Calculated properties

- La1.25Lu0.75O3 in Ia-3, random solid solution: r2SCAN meta-GGA average volume per atom 17 Å^3/atom
- MgSiP0.733As1.267 in I-42d, random solid solution: r2SCAN meta-GGA average volume per atom 22 Å^3/atom
- rhombohedral Ni2ScSbO6 in R3: r2SCAN+U average volume per atom 11 Å^3/atom
- GdV0.5Ga0.5O3 in Pnma, random solid solution: r2SCAN+U average volume per atom 11 Å^3/atom
- monoclinic BaV3O8 in P2_1/m: r2SCAN+U average volume per atom 13 Å^3/atom
- Zr1.25La3.75Si4 in P4_12_12, random solid solution: r2SCAN meta-GGA average volume per atom 26 Å^3/atom
- monoclinic C8H8O2 in P2_1/c: r2SCAN+rVV10 average volume per atom 9 Å^3/atom
- V0.75Mn0.25O2 in Pmma, random alloy: r2SCAN+U average volume per atom 10 Å^3/atom
- Tl2AuAsBr6 in P1: r2SCAN+rVV10 average volume per atom 31 Å^3/atom
- Mg0.25Zn0.75SiN2 in Pna2_1, random solid solution: r2SCAN meta-GGA average volume per atom 10 Å^3/atom
- Cu2.25Ag0.75PSe4 in Pmn21, random alloy: r2SCAN meta-GGA average volume per atom 21 Å^3/atom
- CaVRhO4 in P2_1/c, random solid solution: r2SCAN+U average volume per atom 11 Å^3/atom
- monoclinic Nb2IrTe6 in C2/m: r2SCAN+rVV10 average volume per atom 27 Å^3/atom
- cubic Zn8Se7S in F-43m: r2SCAN meta-GGA average volume per atom 22 Å^3/atom
- orthorhombic La2CrN4 in Pnma: r2SCAN meta-GGA average volume per atom 15 Å^3/atom
- orthorhombic TlMo2O2Cl7 in Pmmn: r2SCAN+U+rVV10 average volume per atom 24 Å^3/atom
- CoAl0.733Ga0.267 in Pm-3m, random solid solution: r2SCAN meta-GGA average volume per atom 11 Å^3/atom
- Y3Sn4 in Cmcm: r2SCAN meta-GGA average volume per atom 27 Å^3/atom
- hexagonal Sc2ZrO in P6_3/mmc: r2SCAN meta-GGA average volume per atom 17 Å^3/atom
- Pb0.867Cr0.133Te in Fm-3m, random solid solution: r2SCAN+rVV10 average volume per atom 33 Å^3/atom
- Ni0.5Cu0.5Nb2O6 in Pbcn, random solid solution: r2SCAN+U average volume per atom 11 Å^3/atom
- Ge0.233In0.767Te in Fm-3m, random solid solution: r2SCAN+rVV10 average volume per atom 29 Å^3/atom
- pyrochlore Bi2Sn2O7 in Fd-3m: r2SCAN meta-GGA average volume per atom 14 Å^3/atom
- olivine-type magnesium thioaluminate: r2SCAN meta-GGA average volume per atom 19 Å^3/atom [experiment: volume = 19.10 Å³/atom (diffraction)]
- rhombohedral Hg3CdBr8 in R-3m: r2SCAN+rVV10 average volume per atom 29 Å^3/atom
- Hf0.75Zr0.25SiO4 in I41/amd, random alloy: r2SCAN meta-GGA average volume per atom 11 Å^3/atom
- Cu2GeTe2.267S0.733 in Imm2, random solid solution: r2SCAN+rVV10 average volume per atom 24 Å^3/atom
- Hf0.733Zr0.267N in Fm-3m, random alloy: r2SCAN meta-GGA average volume per atom 12 Å^3/atom
- triclinic Ca2CrN3 in P-1: r2SCAN meta-GGA average volume per atom 14 Å^3/atom [experiment: volume = 13.78 Å³/atom (173 K, diffraction)]
- CuGa0.75Fe0.25S2 in I-42d, random solid solution: r2SCAN meta-GGA average volume per atom 18 Å^3/atom
- Co1.5Ni0.5B in I4/mcm, random alloy: r2SCAN meta-GGA average volume per atom 9 Å^3/atom
- V0.25Ti0.75B2 in P6/mmm, random alloy: r2SCAN meta-GGA average volume per atom 8 Å^3/atom